First-principles data

Compound  Symmetry  Functional  Result  lab value
CSi5  C2/m, No. 12  r²SCAN  theoretical density 2.551 g cm⁻³; mean nearest-neighbour distance 2.071 Å; lattice parameter a 15.75 Å; b lattice parameter 3.572 Å; length of lattice vector c 7.245 Å; conventional unit cell angle β 103.1 °  -
ScMoN3  Pmc2_1, No. 26  HSE  theoretical density 5.154 g cm⁻³; mean nearest-neighbour distance 1.883 Å; lattice parameter a 3.429 Å; b lattice parameter 5.747 Å; length of lattice vector c 5.981 Å; mean bond length between the Sc site and its 8 nearest neighbours 2.384 Å  -
PbSn3Se4  Cmmm, No. 65  r²SCAN  theoretical density 6.558 g cm⁻³; mean nearest-neighbour distance 3.014 Å; lattice parameter a 8.574 Å; b lattice parameter 12.12 Å; length of lattice vector c 4.285 Å; mean bond length between the Pb site and its 6 nearest neighbours 3.063 Å  -
AlIn2P3  P6_322, No. 182  r²SCAN  theoretical density 4.958 g cm⁻³; mean nearest-neighbour distance 2.678 Å; lattice parameter a 6.534 Å; length of lattice vector c 6.332 Å; mean nearest-neighbour (NN) distance of aluminum for a coordination number of 6 2.663 Å; mean nearest-neighbour (NN) distance of indium for a coordination number of 6 2.708 Å  -
Cd2Sc3InO8  R-3m, No. 166  r²SCAN  theoretical density 5.394 g cm⁻³; mean nearest-neighbour distance 2.137 Å; lattice parameter a 6.393 Å; length of lattice vector c 15.72 Å; mean nearest-neighbour (NN) distance of indium for a coordination number of 6 2.179 Å; mean nearest-neighbour (NN) distance of scandium for a coordination number of 6 2.124 Å  -
Ta2Ti2CN  P3m1  r²SCAN  theoretical density 10.17 g cm⁻³; mean nearest-neighbour distance 2.138 Å; lattice parameter a 3.059 Å; length of lattice vector c 9.740 Å; mean bond length between the Ti site and its 3 nearest neighbours 2.122 Å  -
AlB2-type vanadium diboride  P6/mmm, No. 191  r²SCAN  theoretical density 5.181 g cm⁻³; mean nearest-neighbour distance 1.912 Å; lattice parameter a 2.986 Å; length of lattice vector c 3.013 Å; mean nearest-neighbour (NN) distance of vanadium for a coordination number of 12 2.289 Å  density 5.05 g/cm³, a = 3.006, c = 3.056 Å
BaZn2P2  I4/mmm  r²SCAN  theoretical density 5.153 g cm⁻³; mean nearest-neighbour distance 2.652 Å; lattice parameter a 4.003 Å; length of lattice vector c 13.28 Å; mean bond length between the Zn site and its 4 nearest neighbours 2.466 Å  a = 4.019, c = 13.228 Å (diffraction)
La2AlSn  Amm2, No. 38  r²SCAN  theoretical density 5.650 g cm⁻³; mean nearest-neighbour distance 3.073 Å; lattice parameter a 4.373 Å; b lattice parameter 4.775 Å; length of lattice vector c 11.92 Å; mean bond length between the Sn site and its 2 nearest neighbours 2.814 Å  -
CsLaO2  P63/mmc  HSE  theoretical density 5.986 g cm⁻³; mean nearest-neighbour distance 2.636 Å; lattice parameter a 3.760 Å; length of lattice vector c 13.77 Å; mean bond length between the Cs site and its 6 nearest neighbours 3.139 Å  -
Fe2CoIr6  P-31m, No. 162  r²SCAN  theoretical density 18.09 g cm⁻³; mean nearest-neighbour distance 2.601 Å; lattice parameter a 4.663 Å; length of lattice vector c 6.454 Å; mean nearest-neighbour (NN) distance of iron for a coordination number of 12 2.648 Å; mean nearest-neighbour (NN) distance of cobalt for a coordination number of 12 2.646 Å  -
BaCu  Cmcm, No. 63  GGA-PBEsol  theoretical density 5.346 g cm⁻³; mean nearest-neighbour distance 2.836 Å; lattice parameter a 4.402 Å; b lattice parameter 12.90 Å; length of lattice vector c 4.394 Å; mean bond length between the Cu site and its 2 nearest neighbours 2.483 Å  -
ordered In0.125Al0.875As0.625P0.375  R3m, No. 160  r²SCAN  theoretical density 3.540 g cm⁻³; mean nearest-neighbour distance 2.428 Å; lattice parameter a 3.995 Å; length of lattice vector c 78.51 Å; mean bond length between the P site and its 4 nearest neighbours 2.424 Å  -
W2VB4  Immm, No. 71  r²SCAN  theoretical density 11.81 g cm⁻³; mean nearest-neighbour distance 1.989 Å; lattice parameter a 3.045 Å; b lattice parameter 3.111 Å; length of lattice vector c 13.71 Å; mean bond length between the W site and its 7 nearest neighbours 2.329 Å  -
CdZnO2  I41/amd  r²SCAN  theoretical density 7.525 g cm⁻³; mean nearest-neighbour distance 2.096 Å; lattice parameter a 4.580 Å; length of lattice vector c 8.829 Å; mean bond length between the Cd site and its 6 nearest neighbours 2.326 Å  -
Mg2NiAu3  R-3m, No. 166  r²SCAN  theoretical density 11.08 g cm⁻³; mean nearest-neighbour distance 2.710 Å; lattice parameter a 5.428 Å; length of lattice vector c 12.31 Å; mean bond length between the Au site and its 6 nearest neighbours 2.670 Å  -